{"compound": "HfTiO4", "space_group": "Pc", "system": "(010) surface, 14.7 Å film", "method": "DFT (LDA)", "conduction band minimum below the vacuum level [eV]": 4.99}
{"compound": "MgZnBr4", "space_group": "C2/m", "system": "ultrathin sheet, 2-layer-thick film", "method": "PBEsol+D3(BJ)", "conduction band minimum below the vacuum level [eV]": 3.73}
{"compound": "ScGaN2", "space_group": "R-3m", "system": "(10-10)-oriented surface, film 5.4 angstroms in thickness", "method": "DFT-PBE", "conduction band minimum below the vacuum level [eV]": 2.60}
{"compound": "InP", "system": "(110)-oriented surface, film 8.4 angstroms in thickness", "method": "revTPSS", "conduction band minimum below the vacuum level [eV]": 3.89, "lab value": "electron affinity 4.4 eV ((110) face, derived from the photoelectric threshold)"}
{"compound": "In3Al2As5", "space_group": "Imm2", "system": "(100)-oriented surface, film 8.4 angstroms in thickness", "method": "PBE+D3", "conduction band minimum below the vacuum level [eV]": 3.81}
{"compound": "SiC", "space_group": "Ama2", "system": "(100)-oriented surface, film 8.6 angstroms in thickness", "method": "DFT-PBEsol", "conduction band minimum below the vacuum level [eV]": 5.02, "lab value": "SiC (phase not stated): electron affinity 4 eV"}
{"compound": "BiSbSeTe2", "system": "ultrathin sheet", "method": "PW91", "remark": "doubtful", "conduction band minimum below the vacuum level [eV]": 4.91}
{"compound": "PbSnSSe", "space_group": "R3m", "system": "(11-20)-oriented surface, film 8.5 angstroms in thickness", "method": "r²SCAN+rVV10", "conduction band minimum below the vacuum level [eV]": 3.40}
{"compound": "InScAl2O6", "space_group": "P21/c", "system": "(010) surface, 10.3 Å film", "method": "PBE0", "conduction band minimum below the vacuum level [eV]": 3.56}
{"compound": "Cd3ZnS2Se2", "space_group": "R3m", "system": "(11-20)-oriented surface, film 8.2 angstroms in thickness", "method": "DFT-PBEsol", "conduction band minimum below the vacuum level [eV]": 4.25}
{"compound": "Sc3BiSb4Se4Te8", "system": "ultrathin sheet", "method": "DFT-HSE06", "remark": "doubtful", "conduction band minimum below the vacuum level [eV]": 4.34}
{"compound": "In2SeS", "space_group": "R3m", "system": "ultrathin sheet, 3-layer-thick film", "method": "PBE+D3(BJ)", "remark": "doubtful", "conduction band minimum below the vacuum level [eV]": 5.05}